{"formula": "Mg6GeO8", "sg": "Fm-3m", "case": "(001)-plane biaxial strain: -4.5%, cell clamped out of plane", "xc": "HSE06+BSE", "RI at 589 nm (incl. excitons)": 1.796}
{"formula": "Al2SiO5", "sg": "Pnnm", "xc": "HSE06+BSE", "RI at 589 nm (incl. excitons)": 1.685, "measured": "refractive index 1.64 (andalusite, approximate average index)"}
{"formula": "CdBe3S3Se", "sg": "Pmm2", "case": "uniaxially strained by -1.5% along [100]", "xc": "HSE06+BSE", "RI at 589 nm (incl. excitons)": 2.521}
{"formula": "SrGa2O4", "sg": "C2", "case": "on the lattice of SrAl2O4", "xc": "HSE06+BSE", "RI at 589 nm (incl. excitons)": 1.852}
{"formula": "GaAl2N3", "sg": "Imm2", "case": "at 12 gigapascals", "xc": "HSE06+BSE", "RI at 589 nm (incl. excitons)": 2.264, "measured": "GaAl2N3 (alloy, P63mc): refractive index 2.174 (film, in the basal plane, prism coupling at 632.8 nm)"}
{"formula": "GaAlN2", "sg": "R3m", "case": "uniaxially strained by -1% along [11-20]", "xc": "HSE06+BSE", "RI at 589 nm (incl. excitons)": 2.373}
{"formula": "chalcopyrite beryllium silicon nitride", "xc": "G0W0+BSE", "RI at 589 nm (incl. excitons)": 2.084}
{"formula": "In3ScO6", "sg": "R-3", "xc": "G0W0+BSE", "RI at 589 nm (incl. excitons)": 2.074}